Simulation summary

Within HSE06, La2TeO6 (P212121) is found to have a theoretical least direct gap of 5.09 eV and a theoretical band gap with spin-orbit coupling of 5.01 eV. Experiment gives it an optical gap of 4.3 eV (roughly, at an unstated temperature, from a diffuse-reflectance Tauc plot, on a powder).
Within r²SCAN, CsRb3InHf2ZrSbO12 (P3m1) is found to have a theoretical least direct gap of 3.72 eV.
ZnAl2GeAs4 (I-42m) was studied in r²SCAN, where its theoretical least direct gap equals 1.39 eV.
Within HSE06, TiWFe2Os2Al2 (I-42d) is found to have a theoretical least direct gap of 0.61 eV and a theoretical band gap with spin-orbit coupling of 0.59 eV.